First-principles data

formula & space group & case & expt. & method & formation enthalpy [eV per atom] \\
\hline
Ca$_{2}$ScAsO$_{6}$ & C2/m, No. 12 & - & - & DFT (r2SCAN) & -2.87 \\
Sr$_{3}$Rh$_{4}$Sn$_{4}$ & I$\bar{4}$3m, No. 217 & - & - & DFT (r2SCAN) & -0.70 \\
Chevrel phase NaMo$_{6}$S$_{8}$ & - & no spin & - & DFT (r2SCAN) & -0.89 \\
Rb2LiAlF6 & Fm-3m & - & - & DFT (r2SCAN) & -3.45 \\
CaAlNbO$_{5}$ & Cc, No. 9 & - & - & DFT (r2SCAN) & -3.21 \\
KNaSb2S4 & C2 & - & - & r2SCAN+rVV10 & -0.82 \\
Ba4Nb10O25 & I-4 & - & - & DFT (r2SCAN) & -2.95 \\
Tl$_{3}$In$_{3}$TeS$_{2}$ & P31m, No. 157 & - & - & r2SCAN+rVV10 & -0.39 \\
RbKCu$_{4}$Si$_{2}$ & R$\bar{3}$m, No. 166 & - & - & DFT (r2SCAN) & -0.07 \\
TaWTe$_{4}$ & Pm, No. 6 & - & - & vdW-DF-cx & -0.19 \\
beta-NiGa & - & - & formation enthalpy = -89.7 kJ/mol (give or take 0.02, by high-temperature direct synthesis calorimetry) & DFT (r2SCAN) & -0.36 \\
strontium aluminum fluoride & I4/m, No. 87 & - & - & DFT (r2SCAN) & -4.05 \\
K2Zn3O4 & C2/c & - & - & DFT (r2SCAN) & -1.59 \\
Y4C2I5 & C2/m & - & - & r2SCAN+rVV10 & -1.26 \\
ThCr2Si2-type BaRh2As2 & I4/mmm & - & - & DFT-PBEsol & -0.85 \\
LiYbAlF$_{6}$ & P$\bar{3}$1c, No. 163 & - & - & DFT (r2SCAN) & -3.78 \\
LiCoGa$_{2}$ & Fm$\bar{3}$m, No. 225 & - & - & DFT (r2SCAN) & -0.22 \\
Cu$_{6}$Sb & P4/mmm, No. 123 & - & - & DFT-PBEsol & 0.09 \\
SrMgSbH & P3m1 & - & - & hybrid DFT (HSE06) & -0.76 \\
Cs2Rb3AgSb2 & R-3m & - & - & r2SCAN+rVV10 & -0.54 \\
Na$_{2}$HgI$_{4}$ & I$\bar{4}$2m, No. 121 & - & - & r2SCAN+rVV10 & -0.91 \\
NiSi4 & P3m1 & - & - & DFT (r2SCAN) & -0.10 \\
A15 Ta$_{3}$Ge & - & - & - & DFT (r2SCAN) & -0.20 \\
MgSn$_{2}$WO$_{6}$ & R3m, No. 160 & - & - & hybrid DFT (HSE06) & -1.82 \\